DFT results

## half-Heusler magnesium silver antimonide
DFT-PBEsol results
Poisson's ratio from the Hill-averaged bulk and shear moduli: 0.368
polycrystalline longitudinal sound velocity: 3.877 km/s
transverse acoustic velocity v_T in polycrystalline form: 1.774 km/s
Debye temperature from elastic wave velocities: 210.6 K
expt.: MgAgSb (I-4c2): transverse speed of sound = 1.715 km/s; MgAgSb (phase not stated): longitudinal speed of sound = 3.708 km/s (polycrystal)

## monoclinic WNiPt3 in Cm
SCAN results
density of states within about 0.4 eV of the Fermi energy: 0.902 states/eV per atom

## orthorhombic TiGaSi in Cmcm, +1.6% uniaxial strain along [010], other dimensions held
DFT-r2SCAN results
mean nearest-neighbor separation: 2.547 angstrom
minimum first-shell coordination distance d_min of Si: 2.467 angstrom
largest Si–ligand distance in the first coordination shell: 3.215 angstrom

## tetragonal yttrium tantalate in I-4m2
SCAN+rVV10 results
directionally averaged hole effective mass (harmonic mean): 2.811 mₑ